{"formula": "Cu2ZrSe2Te", "sg": "Imm2", "xc": "GGA-PBEsol", "heat of formation [eV atom⁻¹]": -0.44}
{"formula": "TiCu3", "sg": "Pm-3m", "xc": "HSE", "calculated VBM–CBM gap [eV]": 0.00}
{"formula": "Ti2NbSiGe5", "sg": "C2", "case": "at 2 GPa", "xc": "r²SCAN", "cell length a [Å]": 4.880, "b-axis length [Å]": 8.431, "unit-cell parameter c [Å]": 6.731, "calculated density [g/cc]": 6.954, "⟨dNN⟩ [Å]": 2.631, "shortest Ge–neighbor distance in the first coordination shell [Å]": 2.607}
{"formula": "CdTe", "sg": "P42/mnm", "case": "+1.12% shear strain between [001] and [110]", "xc": "HSE", "⟨dNN⟩ [Å]": 2.817, "shortest Cd–neighbor distance in the first coordination shell [Å]": 2.815, "distance from Cd to its farthest first-shell neighbor [Å]": 2.877}
{"formula": "Ni2Fe2Co2Pd", "sg": "Pm", "case": "Pm ordering, 46% unlike pairs", "xc": "HSE", "remark": "doubtful: it includes the strain energy of another functional's geometry", "heat of formation [eV atom⁻¹]": -0.08}
{"formula": "SrCa3SiGe", "sg": "Pm", "xc": "r²SCAN", "calculated VBM–CBM gap [eV]": 0.66}
{"formula": "Zr2Si3C5", "sg": "I-4m2", "xc": "r²SCAN", "calculated density [g/cc]": 4.305, "⟨dNN⟩ [Å]": 1.989, "cell length a [Å]": 3.249, "unit-cell parameter c [Å]": 23.88, "average distance from the Zr site to its 4 nearest neighbors [Å]": 2.155}
{"formula": "MnO4", "sg": "P2/m", "case": "(001)-layered antiferromagnetic order", "xc": "HSE06+D3(BJ)", "total magnetic moment per atom [μB per atom]": 0.01}
{"formula": "OII-HfO2", "xc": "r²SCAN", "median of the energy distribution of optical transitions [eV]": 9.483}
{"formula": "Cu2HPSe4", "sg": "P1", "case": "cell parameters taken from Cu2HPS4", "xc": "r²SCAN", "CBM effective mass [m_e]": 0.68}
{"formula": "TiZrVTe6", "sg": "Cm", "case": "biaxially strained by +0.8% in the (001) plane", "xc": "HSE", "total magnetic moment per atom [μB per atom]": 0.20}
{"formula": "Cs2AgAuTe2", "sg": "P-6m2", "xc": "HSE12", "volume per atom [A^3/atom]": 37.4}
{"formula": "RuO2", "sg": "P42/mnm", "case": "+1% biaxial (110) strain at constant perpendicular cell length", "xc": "WC", "DOS within ~0.2 eV of EF [states/eV per atom]": 0.599}
{"formula": "GaAlSe3", "sg": "Cmc21", "case": "biaxially strained by -1.2% in the (010) plane", "xc": "r2SCAN+D3(BJ)", "harmonic mean of the directional hole effective masses [m_e]": 1.115, "strain energy [meV atom⁻¹]": 3.373, "direction-averaged in-plane stress σip (positive for tension) [GPa]": -1.948}
{"formula": "Hg3STe2", "sg": "C2", "case": "C2 ordering, 48% unlike pairs", "xc": "r²SCAN", "remark": "doubtful: a label or description may not fit the structure that was computed", "relative energy vs. the C2 ordering with 38% heteroatomic pairs [meV atom⁻¹]": 7.239}
{"formula": "Nb4Al", "sg": "Fmmm", "xc": "r²SCAN", "DOS within ~0.2 eV of EF [states/eV per atom]": 0.913}
{"formula": "RbAu2PSe4", "sg": "I222", "case": "+1.5% biaxial strain in the (001) plane", "xc": "PET-MAD-S 1.6 (machine-learned potential)", "volume per atom [A^3/atom]": 29.8}
{"formula": "NpGa3", "sg": "P4/mmm", "case": "uniaxial [110] strain of +0.75%", "xc": "PBEsol+SOC", "remark": "not the ground state", "DOS within ~0.4 eV of EF [states/eV per atom]": 1.524, "largest single-site spin moment (m_max) [μ_B]": 3.030, "maximum magnitude of the site-projected orbital moment [μ_B]": 3.032, "experiment": "unstrained NpGa3 (Pm-3m): ordered moment 1.5 μB (for Np, Mössbauer spectroscopy)"}
{"formula": "GeZrF6", "sg": "Cmme", "xc": "r²SCAN", "calculated density [g/cc]": 4.256, "⟨dNN⟩ [Å]": 2.084, "cell length a [Å]": 7.259, "b-axis length [Å]": 11.04, "unit-cell parameter c [Å]": 5.411, "average distance from the Ge site to its 6 nearest neighbors [Å]": 2.357}
{"formula": "C3H9ClSn", "sg": "P21/m", "case": "pressurized to 1 GPa", "xc": "r2SCAN+D3(BJ)", "volume per atom [A^3/atom]": 10.5}
{"formula": "MoCr4In", "sg": "F-43m", "xc": "GGA-PBEsol", "lowest optical phonon frequency at Γ (imaginary shown as negative) [cm⁻¹]": 176.7}
{"formula": "LiCa2AlSe4", "sg": "I-4", "xc": "PET-MAD-S 1.6 (machine-learned potential)", "G_VRH [GPa]": 9.97, "E_VRH [GPa]": 27.30, "C11 [GPa]": 50.68, "C12 [GPa]": 32.71, "C13 [GPa]": 31.07, "C33 [GPa]": 34.34}
{"formula": "Pd2Si5GeP4", "sg": "P1", "case": "-3% uniaxial strain along [010]", "xc": "PBEsol0", "calculated direct band gap [eV]": 1.949}
{"formula": "Al2TaC2", "sg": "C2/m", "case": "Immm order", "xc": "HSE12s", "remark": "doubtful: it includes the strain energy of another functional's geometry", "ΔE relative to the C2/c configuration [meV atom⁻¹]": 34.32}